formula, symmetry, system, method, result, observed
La₄Pd₃GeSb₈, "P4̄2m, tetragonal", treated as non-magnetic, r2SCAN+rVV10, formation energy -0.9 eV/atom, -
Ti2MoPb, P4/mmm, -, r2SCAN, density 9.28 g/cm³; energy above competing phases -11 meV/atom; cohesive energy 4.61 eV/atom; states at Fermi level 0.61 per eV per atom, -
VFe, Fd-3m, -, r2SCAN, bulk modulus 162 GPa, VFe (Pm-3m): bulk modulus = 176 GPa (ultrasonic pulse-echo)
WMoO₄, "P1̄, triclinic", -, r2SCAN+rVV10, volume 11 Å³/atom, -